Simulation summary

| compound | space group | system | method | result | measured |
|---|---|---|---|---|---|
| alpha-cristobalite SiO₂ | P4₁2₁2 | - | DFT (r2SCAN) | mean atomic volume 14 A^3/atom | volume 14.11 Å³/atom (10 K, diffraction) |
| tetragonal MgMnVF₆ | P4₂nm | - | r²SCAN+U | net magnetization 0.2 μ_B/atom | - |
| hexagonal Y₃AlN₂ | P6₃/mmc | - | DFT (r2SCAN) | mean atomic volume 18 A^3/atom | - |
| tetragonal BaGa₂Te₄ | P4/nbm | temperature: 300 | r²SCAN+rVV10 | max. principal κL (300 K, BTE, r2SCAN) 2.83 W/m·K; isotopically pure average lattice thermal conductivity at room temperature (r2SCAN, BTE) 1.94 W/m·K; 4ph scattering rate Γ_4ph normalised by the total rate for heat-carrying modes at room temperature (BTE with r2SCAN force constants) 7.7 %; phonon mean free path at which the normalized cumulative κL reaches 0.5 (BTE with r2SCAN, T = 300 K) 37.8 nm; κ_lat along the a axis at room temperature from the phonon Boltzmann equation in r2SCAN 1.46 W/m·K; component of the lattice thermal conductivity tensor along b at room temperature (DFT-r2SCAN, BTE) 1.46 W/m·K | - |
| monoclinic Sc₂ZrS₅ | C2/m | (100)-oriented surface | DFT (r2SCAN) | ionization energy 6.4 eV | - |
| cubic Ca₂Pd₆P | Fm-3m | - | DFT (PBEsol) | theoretical energy band gap 0.0 eV | - |
| cubic Bi₃Rh₃O₁₁ | Pn-3 | - | DFT (r2SCAN) | B0 153 GPa | - |
| rhombohedral LiTi₆C₅O₂ | R-3m | - | DFT (r2SCAN) | heat of formation -1.5 eV per atom | - |